formula  symmetry  system  method  cell volume per atom [Å^3/atom]  measured
InAlPSb  #160  +1% biaxial strain parallel to (0001)  r²SCAN  27.9  -
cubic AlAs  -  -  GGA-PBEsol  22.9  volume 22.67 Å³/atom (diffraction)
ordered GeS$_{0.5}$Se$_{0.5}$  #31  -1.5% biaxial strain parallel to (010)  rev-vdW-DF2  21.7  -
Bi$_3$Sb  #8  +2.25% [100] uniaxial strain  optB88-vdW  37.6  -
Ba$_3$ZrTi$_2$O$_9$  #35  at a pressure of 10 GPa  PET-OMat-S (machine-learned potential)  13.1  -
TaMoN  #129  -1.5% biaxial strain parallel to (110)  GGA-PBE  12.1  unstrained TaMoN (P4/nmm): volume 12.34 Å³/atom (diffraction)
monoclinic ZrO2  P21/c  -1.5% biaxial strain in the (001) plane  rigid-ion Morse (force field)  11.7  unstrained ZrO2 (P21/c): volume 11.73 Å³/atom (298 K, diffraction)
Ta$_2$TiVC$_4$  #10  +1% biaxial strain parallel to (010)  GGA-PBEsol  10.4  -
Ba2SbTaO6  Fm-3m  -  DFT-LDA  14.9  -
Cs$_2$PdC$_2$  #164  at a pressure of 2 GPa  PBE+rVV10L  27.3  Cs2PdC2 (P-3m1) at ambient pressure: volume 29.02 Å³/atom (diffraction)
moschelite (HgI)  I4/mmm  -  MACE-MPA-0+D3(BJ) (machine-learned potential)  36.3  volume 35.39 Å³/atom (diffraction)
Ru4Cu3Al3  C2/m  -1.5% biaxial strain in the (001) plane  GGA-PBEsol  12.7  -
VCoSi  #62  -  PET-OMAD-S (machine-learned potential)  11.7  volume 12.23 Å³/atom (293 K, diffraction)
AgBSi  #194  at a pressure of 5 GPa  GGA-PBE  13.8  -
Ta$_4$Nb$_2$N$_3$  #12  -  GGA-PBE  13.5  -
Sr$_4$PtO$_6$  #167  -  SevenNet-l3i5 (machine-learned potential)  15.3  volume 14.81 Å³/atom (diffraction)